[PBE] Ta3WO8 (P2/m, No. 10): cell volume per atom = 11.8 Å^3/atom
[PET-MAD-S 1.6 (machine-learned potential)] cubic BaZrO3 (Pm-3m, No. 221), -1% (111) biaxial strain: cell volume per atom = 14.7 Å^3/atom; vs measured: unstrained BaZrO3 (Pm-3m): volume 14.73 Å³/atom (diffraction)
[PBE+D3(BJ)] PtSSe (P3m1, No. 156), [1-100] axis strained uniaxially by -2%: cell volume per atom = 18.3 Å^3/atom
[PBEsol+U] ZnSb2TiS6 (R3): cell volume per atom = 20.8 Å^3/atom
[LDA] PaC (Fm-3m, No. 225): cell volume per atom = 15.6 Å^3/atom
[PET-OMat-S (machine-learned potential)] RuSi (P63/mmc, No. 194), starting from the NiAs-type structure: cell volume per atom = 14.3 Å^3/atom
[PBEsol] Bi2FeAlO6 (R3) (remark: not the ground state): cell volume per atom = 11.7 Å^3/atom
[r²SCAN] IrTe2 (C2/m, No. 12), +1% (001) biaxial strain: cell volume per atom = 24.5 Å^3/atom; vs measured: unstrained IrTe2 (C2): volume 23.77 Å³/atom (100 K, diffraction)
[PBEsol] ZnGeN2 (R3m, No. 160), pressurized to 2.5 GPa: cell volume per atom = 11.4 Å^3/atom; vs measured: ZnGeN2 (Pna21) at ambient pressure: volume 11.40 Å³/atom (diffraction)
[rigid-ion Morse (force field)] MnO (R-3m, No. 166) (remark: doubtful): cell volume per atom = 10.9 Å^3/atom; vs measured: MnO (Fm-3m): volume 10.99 Å³/atom (diffraction)
[PBE+D3(BJ)] Sn2Ge5Si (Pm), +1.5% uniaxial strain along [100]: cell volume per atom = 25.8 Å^3/atom
[PET-OMat-S (machine-learned potential)] Co6PdNi (Pm, No. 6), -3% (001) biaxial strain: cell volume per atom = 10.9 Å^3/atom
[SevenNet-0 (machine-learned potential)] Li2PtC2 (P-3m1, No. 164): cell volume per atom = 14.3 Å^3/atom
[Stillinger-Weber (force field)] ZnS (P63mc, No. 186), +1.6% (11-20) biaxial strain: cell volume per atom = 20.1 Å^3/atom; vs measured: unstrained ZnS (16-layer polytype, P63mc): volume 19.78 Å³/atom (diffraction)
[PET-MAD-S 1.6 (machine-learned potential)] In3AlAs4 (Pmmm, No. 47): cell volume per atom = 22.8 Å^3/atom
[LDA] Ga2NP (P3m1): cell volume per atom = 15.3 Å^3/atom
[r²SCAN] AlB2As3 (P3m1, No. 156): cell volume per atom = 16.6 Å^3/atom
[MACE-MPA-0+D3(BJ) (machine-learned potential)] bismutocolumbite (BiNbO4): cell volume per atom = 14.2 Å^3/atom; vs measured: volume 13.83 Å³/atom (diffraction)
[PET-OMAD-S (machine-learned potential)] InAl2 (I4/mmm, No. 139): cell volume per atom = 19.4 Å^3/atom
[PBEsol] HfRhGe (P-62m), at 6 GPa: cell volume per atom = 15.5 Å^3/atom
[PBE] W3Mo5N8 (Cm): cell volume per atom = 10.2 Å^3/atom
[PBE] cubic perovskite CsSrBr3: cell volume per atom = 43.8 Å^3/atom
[PET-OMat-S (machine-learned potential)] Ga6NP5 (C222, No. 21), +1.2% (001) biaxial strain: cell volume per atom = 19.3 Å^3/atom
[PBEsol] AlSb (R-3m, No. 166) (remark: doubtful: the k-mesh, or the interpolation on it, may be too coarse): cell volume per atom = 22.3 Å^3/atom; vs measured: AlSb (F-43m): volume 28.86 Å³/atom (diffraction)